Simulation summary

| formula | space group | system | theory | remark | result | experiment |
|---|---|---|---|---|---|---|
| GaInTe₂ | P6₃mc, no. 186 | - | PBE+D3(BJ) | - | lowest zone-center optical phonon frequency (negative if imaginary) 18.09 cm-1 | - |
| Co₂RuTa | P4/mmm, no. 123 | - | PBEsol | without LO-TO splitting | highest Γ-point phonon frequency 240 cm-1 | - |
| Cu₃Co | Cmmm, no. 65 | [100] axis strained by +3%, remaining dimensions unchanged | SevenNet-0 (machine-learned potential) | - | strain energy 6.129 meV atom⁻¹; uniaxial stress (+ tensile, − compressive) 5.269 GPa | - |
| chalcopyrite GaCuS₂ | I-42d, no. 122 | - | mBJ | - | calculated smallest direct gap 1.644 eV | band gap = 2.5 eV (10 K, free-exciton photoluminescence) |
| In2BP2As | Imm2 | - | PBEsol+D3 | - | formation enthalpy -0.10 eV per atom | - |
| ScTaO4 | I-4m2 | - | r²SCAN | - | mean atomic volume 13.2 A^3/atom | - |
| Zn₂CdMgO₄ | P3m1, no. 156 | - | r²SCAN | - | hole effective mass m_h* harmonically averaged over directions 0.682 mₑ | - |
| CuZn2O3 | P63mc | - | MACE-MPA-0 (machine-learned potential) | - | formation enthalpy -1.21 eV per atom | - |
| Rh₂O₃ | R-3c, no. 167 | (10-10)-plane biaxial strain: +0.5% | PBE | - | calculated band gap 0.61 eV | unstrained Rh2O3 (I, R-3c): band gap = 1.4 eV |
| cubic perovskite YAlO3 | Pm-3m | - | MACE-MPA-0 (machine-learned potential) | - | lowest zone-center optical phonon frequency (negative if imaginary) -47.17 cm-1 | - |
| Bi5SbS9 | - | sheet, +3% biaxial strain in its plane | PBEsol | - | calculated band gap 0.57 eV | - |
| Ru₅GeSi₂ | P2/m, no. 10 | (100)-plane biaxial strain: -3% | r²SCAN | doubtful: the average over energy may be far from the value at the Fermi level itself, and can even change the other way | N(E) within ~0.4 eV of E_F 0.665 states/eV per atom | - |
| HfZr2TiO8 | C222 | +3% biaxial strain in the (001) plane | PET-OMAD-S (machine-learned potential) | - | mean atomic volume 13.6 A^3/atom | - |
| RuNi | Pm-3m | - | PET-OMat-S (machine-learned potential) | - | relative energy vs. the P3m1 polymorph 122.3 meV atom⁻¹ | - |
| Ba3SnTi2O9 | P4/mmm | - | RPBE | doubtful: it includes the strain energy of another functional's geometry | formation enthalpy -2.54 eV per atom | - |
| ZnBeS₂ | P3m1, no. 156 | - | MACE-MPA-0 (machine-learned potential) | - | mean atomic volume 17.3 A^3/atom | - |